DFT (r2SCAN) run on Ag5 Au1 In4 Sb4 in No. 2 finished: E_form = -0.01 eV/atom
hybrid DFT (HSE06) run on Ag2 F7 K3 in No. 68, Cu at the Ag position, substituted fraction x = 1/4 (remark: doubtful: the cells may be in different spin or electronic states, so their differences needn't come from the stated change) finished: near-Fermi-level density of states (DOS, window half-width ≈ 0.4 eV) = 0.060 states/eV per atom
DFT (r2SCAN) run on Cr1 V1, (010) thin film, approximately 10 Å thick, {110} in cubic notation, with iron replacing the outermost chromium finished: WF = 4.69 eV
r2SCAN+D3(BJ) run on Mo1 S2 Se2 Ta1 in No. 10 finished: length of lattice vector a = 5.759 Å, unit cell dimension b = 3.322 Å, length of lattice vector c = 12.55 Å, D_calc = 6.902 g/cm^3, average nearest-neighbour interatomic distance = 2.464 Å, angle β between the conventional lattice vectors a and c = 90.26 degrees
r2SCAN+rVV10 run on Cl2 Co2 O3 Te1 in No. 11, 2D sheet, 2-layer-thick film finished: maximum local spin moment = 2.588 Bohr magnetons
DFT-PBEsol run on tungstia in No. 113, Au at the W position, x_Au = 12.5% (remark: doubtful: the moment doesn't fit the electron count, so bands are partly filled on this k-mesh) finished: net spin magnetisation per cell = 0.777 Bohr magnetons, maximum local spin moment = 0.068 Bohr magnetons
WC run on NbMo, (110) film, about 9 Å thick, with W for the outermost Nb (remark: doubtful) finished: near-Fermi-level density of states (DOS, window half-width ≈ 0.2 eV) = 0.669 states/eV per atom
DFT (r2SCAN) run on Br1 Nd1 S1 in No. 14 (remark: doubtful: it includes the strain energy of another functional's geometry) finished: E_form = -2.40 eV/atom
DFT-PBEsol run on Al1 Ta1 Ti1 W1 in No. 99 finished: Debye characteristic temperature from elastic data = 350.8 K
hybrid DFT (HSE06) run on Mg2 N4 Si1 Sn1 in No. 4, As at the N position (site 4 of 4), substituted fraction x = 1/16 finished: length of lattice vector a = 5.674 Å, unit cell dimension b = 5.199 Å, length of lattice vector c = 6.856 Å, d_avg (doped site to nearest atom) = 2.260 Å, atomic volume change ΔΩ/Ω0 = 4.776 %
PBEsol+DMFT run on CuCr5Se8 in I-4m2, Zn substituting for Cr (4-fold site), 1 in 10 finished: long-time d-shell moment in the paramagnet (maximum over sites) = 3.640 Bohr magnetons, largest instantaneous d-shell magnetic moment = 3.845 Bohr magnetons
hybrid DFT (HSE06) run on Nb3Ru in Cmcm, (001) surface, 6.8 Å film finished: near-Fermi-level density of states (DOS, window half-width ≈ 0.2 eV) = 0.619 states/eV per atom
hybrid DFT (HSE06) run on Sc7Ge2Te2 in Imm2, (010) surface, 13.7 Å film finished: WF = 3.71 eV
r2SCAN+rVV10+SOC run on Au1 N1 Sr6 in No. 12, neutral Sr vacancy (9-fold site), 32-atom cell, chemical potentials of the pure elements (remark: doubtful: it includes the strain energy of another functional's geometry) finished: formation energy = 1.47 eV
MACE-MPA-0 (machine-learned potential) run on Cl6 Hg1 Pd1 Tl2 in No. 12 finished: E_form = -0.87 eV/atom
DFT (r2SCAN) run on Ge2 Mg1 Sr1 Zn2 in No. 164, neutral Ge vacancy, 24-atom cell, chemical potentials of the pure elements finished: formation energy = 1.76 eV
DFT (LDA) run on NiZn2Al6 in P-62m (remark: doubtful: it includes the strain energy of another functional's geometry) finished: E_form = -0.17 eV/atom
hybrid DFT (HSE06) run on Pb2 Se1 Te1 (100) surface in No. 31, film thickness 9.1 Å finished: calculated direct gap Eg,dir = 1.426 eV [lab value: bulk PbSe0.5Te0.5 (alloy, Fm-3m): band gap 0.3 eV (300 K, optical gap)]
DFT (r2SCAN) run on Ge4 Ir1 in No. 152, Au at the Ge position (site 1 of 3), substituted fraction x = 1/24 finished: near-Fermi-level density of states (DOS, window half-width ≈ 0.4 eV) = 0.255 states/eV per atom
DFT-PBEsol run on Al1 Ga3 P2 Sb2 in No. 35, B at the Ga position (site 2 of 2), substituted fraction x = 1/12 finished: substitutional energy = 1.36 eV
DFT-PBEsol run on In1 N1 Sc2 (10-10) surface in No. 194, film thickness 11.2 Å finished: calculated energy band gap = 0.00 eV
hybrid DFT (HSE06) run on KB3H8 in P21/m, Ga substituting for B (4-fold site), 1 in 12 finished: length of lattice vector a = 5.280 Å, unit cell dimension b = 8.061 Å, length of lattice vector c = 6.162 Å, average nearest-neighbor distance at the 2-coordinate dopant site = 1.552 Å, atomic volume change ΔΩ/Ω0 = 6.204 %
DFT (r2SCAN) run on Al4 As6 Ga3 Sb1 in No. 44, neutral interstitial Al, 28-atom cell, chemical potentials of the pure elements finished: formation energy = 3.12 eV
DFT-PBEsol run on ilmenite-type magnesium metasilicate, Au at the Si position, substituted fraction x = 1/8 finished: net spin magnetisation per cell = 1 Bohr magnetons, maximum local spin moment = 0.354 Bohr magnetons